compound  space group  case  experimental value  functional  remark  result
Zn$_{2}$GeO$_{4}$  I$\bar{4}$2d  at p = 2.5 GPa  Zn2GeO4 (R-3) at ambient pressure: volume = 13.41 Å³/atom (diffraction)  rigid-ion Morse (force field)  -  cell volume per atom 11.8 A^3/atom
C$_{8}$H$_{6}$CrS$_{4}$  P$\bar{1}$  -  -  rVV10  -  softest optical mode frequency at q = 0 (negative if unstable) 35.86 cm^-1
Rh$_{3}$Ru$_{5}$  Im$\bar{3}$m  using the Ru$_{5}$Co$_{3}$ cell parameters  -  r2SCAN meta-GGA  doubtful  magnetic moment 0.85 Bohr magnetons per atom
Ni$_{4}$PdTi  F$\bar{4}$3m  -  -  r2SCAN meta-GGA  -  formation energy from the elements -0.31 eV/atom